DFT results

## In$_3$GaSb$_4$ (Pm, No. 6)
GGA-PBEsol results
crystallographic density D$_x$: 5.665 g/cm3
mean nearest-neighbor separation: 2.737 Å
unit-cell parameter a: 7.452 Å
unit cell dimension b: 4.519 Å
unit-cell parameter c: 7.844 Å
conventional unit-cell parameter β: 90.01 degrees

## In$_2$AlAs$_2$Sb (Imm2, No. 44), (100) facet, 8.5 Å film
r²SCAN results
EA: 3.83 eV

## MgZnO$_2$ (P$\bar{4}$m2, No. 115)
GGA-PBE results
unit-cell parameter a: 3.282 Å
unit-cell parameter c: 4.548 Å
crystallographic density D$_x$: 4.125 g/cm3
mean nearest-neighbor separation: 1.991 Å
average distance between Mg and its 4 nearest neighbours: 1.986 Å

## ScInO3 (R3c)
GGA-PBE results
remark: doubtful: it includes the strain energy of another functional's geometry
formation enthalpy: -2.51 eV atom⁻¹

## CoAuIn$_2$Al$_2$ (R$\bar{3}$m, No. 166), (11$\bar{2}$0) facet, 4.2 Å film
r²SCAN results
specific surface energy: 1.05 J/m^2

## GeSi9 (P1), neutral Si vacancy (site 5 of 9), 30-atom cell, Ge-rich
SCAN results
remark: doubtful: it includes the strain energy of another functional's geometry
defect formation energy: 4.00 eV

## MgCd$_3$I$_8$, nanosheet
revTPSS results
EA: 3.92 eV

## Ti$_3$O$_5$ (Cmcm, No. 63), (001) facet, 4.9 Å film
r²SCAN results
computed lowest direct band-gap energy E$_{dir}$: 1.295 eV
measured: bulk Ti3O5 (C2/m): band gap 0.3 eV (single crystal, 295 K, onset of optical conductivity from polarized reflectivity)

## ScPb$_2$NbO$_6$ (Pmm2, No. 25)
GGA-PBEsol results
computed energy band gap: 2.31 eV
measured: ScPb2NbO6 (alloy, Pm-3m): band gap 3.2 eV (optical absorption edge)

## Cu2MnSn (Ama2), (100) surface, 8.5 Å film
GGA-PBE results
remark: not the ground state
vacuum work function: 4.24 eV

## Al6As5P (P31m)
r²SCAN+D3(BJ)-ATM results
hole conductivity effective mass (directional harmonic mean): 0.352 m₀
G$_{VRH}$: 44.86 GPa
Hill-averaged Young's modulus: 113.4 GPa
largest normal-mode wavenumber at the simulation cell's Brillouin-zone center: 416.7 cm-1
energy relative to the composition-weighted average of AlP and AlAs in their P63mc forms: 1.851 meV atom⁻¹

## Li$_2$AgIn$_2$ (R3m, No. 160), neutral vacant Li site (8-fold site), 35-atom cell
GGA-PBE results
density of states N(E) averaged over approximately E$_F$ ± 0.4 eV: 0.254 states/eV per atom

## GaAl$_5$N$_6$ (P31m, No. 157)
HSE03 results
computed largest energy gap near the Fermi level: 4.942 eV
computed gap between the highest occupied and lowest unoccupied levels: 4.942 eV

## ReSTe (R3m, No. 160), nanosheet, 2 layers
PBE+D3(BJ) results
mean nearest-neighbor separation: 2.506 Å
thickness between the outermost atoms: 10.31 Å
avg. interlayer spacing: 6.755 Å

## CsCl-type PdIn
GGA-PBE results
density of states N(E) averaged over approximately E$_F$ ± 0.4 eV: 0.340 states/eV per atom

## Ge$_3$C (P6$_3$mc, No. 186), neutral vacant Ge site (next to 3 C), 32-atom cell, Ge-rich
MACE-MPA-0 (machine-learned potential) results
defect formation energy: 0.17 eV